Benchmark for elpasolite K2NaAlF6

Highest zone-center phonon (calculated without LO-TO splitting)
- calculated, r2SCAN+rVV10: 599 cm⁻¹
- calculated, DFT (PBEsol): 574.2 cm⁻¹
- calculated, DFT (PBE): 550.4 cm⁻¹
- calculated, r2SCAN meta-GGA: 590.3 cm⁻¹
- measured: 590 cm⁻¹ (infrared band)

Volume
- calculated, MACE-MPA-0+D3(BJ) (machine-learned potential): 13.58 Å³/atom
- calculated, PET-OMat-S (machine-learned potential): 14.07 Å³/atom
- calculated, r2SCAN meta-GGA: 13.21 Å³/atom
- calculated, DFT (PBE): 14.07 Å³/atom
- calculated, HSE06 hybrid DFT: 13.62 Å³/atom
- calculated, DFT (PBEsol): 13.39 Å³/atom
- calculated, PET-MAD-S 1.6+D3(BJ) (machine-learned potential): 12.98 Å³/atom
- calculated, SevenNet-l3i5 (machine-learned potential): 14.05 Å³/atom
- calculated, DFT-LDA: 12.33 Å³/atom
- calculated, r2SCAN0: 12.98 Å³/atom
- calculated, PBE0: 13.6 Å³/atom
- calculated, r2SCAN+U: 13.21 Å³/atom
- calculated, WC: 13.51 Å³/atom
- calculated, revPBE+D3(BJ): 13.78 Å³/atom
- measured: 13.36 Å³/atom (diffraction)

Density
- calculated, r2SCAN+rVV10: 3.1 g/cm³
- calculated, DFT (PBE): 2.85 g/cm³
- calculated, r2SCAN+U: 3.04 g/cm³
- calculated, r2SCAN meta-GGA: 3.04 g/cm³
- calculated, DFT (PBEsol): 3.003 g/cm³
- calculated, PBE0: 2.96 g/cm³
- calculated, r2SCAN0: 3.1 g/cm³
- measured: 2.99 g/cm³ (elpasolite, given as specific gravity)
- measured: 3.002 g/cm³ (elpasolite, calculated from X-ray cell)

Lattice constant a
- calculated, DFT (PBE): 8.257 Å
- calculated, r2SCAN meta-GGA: 8.068 Å
- calculated, DFT (PBEsol): 8.118 Å
- measured: 8.116 Å (diffraction)
- measured: 8.119 Å (cubic Fm3m elpasolite, X-ray diffraction)
- measured: 8.122 Å (cubic elpasolite)